DFT results

crystal  space group  case  theory  remark  result  experimental value
rock salt ytterbium(II) sulfide  -  -  LAK  -  K_0 68 GPa  bulk modulus = 72 GPa (298 K)
ferrous aluminate spinel  -  -  PBEsol  in its own antiferromagnetic order  net spin moment 0.00 μB per atom  -
Bi4GeTe7  P-3m1  -  rVV10  -  calculated direct band gap 0.39 eV  band gap = 0.21 eV (electrical resistivity)
KFeO2 (potassium monoferrite)  Pbca  -  optB86b-vdW  -  lattice constant a 5.524 Å; b 11.107 Å; unit-cell edge length c 15.897 Å  a = 5.6, b = 11.26, c = 15.941 Å (320 K, neutron powder diffraction, on the paper's own axes)
NaCl-type lithium bromide  -  -  HSEsol  -  optical dielectric constant 3.33  electronic permittivity = 3.2 (from n squared)
CdCl2 (cadmium dichloride)  R-3m  -  BEEF-vdW  -  calculated direct band gap 3.63 eV  band gap = 6.4 eV (single crystal, near-normal-incidence reflectance)
rock salt potassium bromide  Fm-3m  using the r2SCAN-rVV10 relaxed structure  G0W0@r2SCAN  -  calculated direct band gap 7.56 eV  band gap = 7.6 eV
lanthanum germanide (La5Ge3)  P63/mcm  -  r2SCANh  -  formation enthalpy -0.86 eV atom⁻¹  -